CsCl-type CsH: calculated and measured properties

Bulk modulus
- calculated, AFQMC: 15.49 GPa
- expt.: 14.2 GPa (8-coordinate, high-pressure phase)

Lattice constant a
- calculated, HSE06: 3.832 Å
- calculated, r2SCAN: 3.819 Å
- calculated, PBE: 3.85 Å
- expt.: 3.82 Å (powder, 100 K)